PuNi3-type GdFe3: calculated and measured properties

Formation energy
- calculated, r2SCAN: -0.006 eV/atom
- calculated, PBE: -0.062 eV/atom
- lab: -37.2 kJ/mol, or -0.0964 eV per atom (formation enthalpy, at 298 K, by solution calorimetry)
- lab: -37.2 kJ/mol, or -0.09639 eV/atom (formation enthalpy, 298 K, solution calorimetry in molten Al)

Net moment
- calculated, r2SCAN: 0.155 μB/atom
- calculated, PBE: 0.305 μB/atom
- lab: 0.468 μB (saturation moment per atom)
- lab: 0.403 μB/atom (at 2 K, by SQUID magnetometry, on a polycrystal)
- lab: 0.4025 μB (saturation moment per atom, 2 K, SQUID magnetometry)

Volume
- calculated, r2SCAN: 15.96 Å³/atom
- calculated, PBE: 15.39 Å³/atom
- lab: 15.70 Å³/atom (diffraction)